Computed values

trigonal Ni$_2$Fe$_7$ [No. 164] by rVV10 → magnetic moment 2.15 μB/atom
tetragonal CuFe$_2$Ta$_3$ [No. 123] by PBEsol → magnetic moment 0.29 μB/atom
rhombohedral CrTlF$_6$ [No. 148], under biaxial strain of +1.5% in the (0001) plane by LDA → magnetic moment 0.38 μB/atom
monoclinic EuC$_2$ [No. 15] by PBEsol → magnetic moment 2.26 μB/atom [expt.: EuC2 (I4/mmm): saturation moment per atom 2.333 μB (magnetization)]
cubic Ni$_3$FeS$_4$ [No. 215] by PBEsol → magnetic moment 0.06 μB/atom
C15 PuNi2 [Fd-3m] by r²SCAN → magnetic moment 1.72 μB/atom
orthorhombic NiCoFeV [No. 47], same cell size and shape as VFeCoAg by PBEsol+SOC (remark: doubtful) → magnetic moment 0.46 μB/atom
tetragonal Cu$_4$Sc$_3$ [No. 139] by PBEsol → magnetic moment 0.09 μB/atom
V3NbFe2 [P4/mmm] by PBEsol → magnetic moment 0.19 μB/atom
Ba2Cu2Cr2TeS5 [Pm] by PBEsol → magnetic moment 0.50 μB/atom
tetragonal Ni$_3$Co$_2$ [No. 139] by r2SCAN+SOC → magnetic moment 1.14 μB/atom
CoAuAl [F-43m] by r²SCAN (remark: not the ground state) → magnetic moment 0.62 μB/atom
tetragonal ZrNiGeAs [No. 129], at p = 8 GPa by r²SCAN → magnetic moment 0.09 μB/atom
PtNi7 [P-6m2], +1.5% uniaxial strain along [11-20] by r²SCAN → magnetic moment 0.68 μB/atom
tetragonal Al$_3$Co$_2$ [No. 139], at p = 1.5 GPa by PBEsol → magnetic moment 0.20 μB/atom
PrSCl [P4/nmm], +3.6% shear strain between [110] and [001] by TASK → magnetic moment 0.67 μB/atom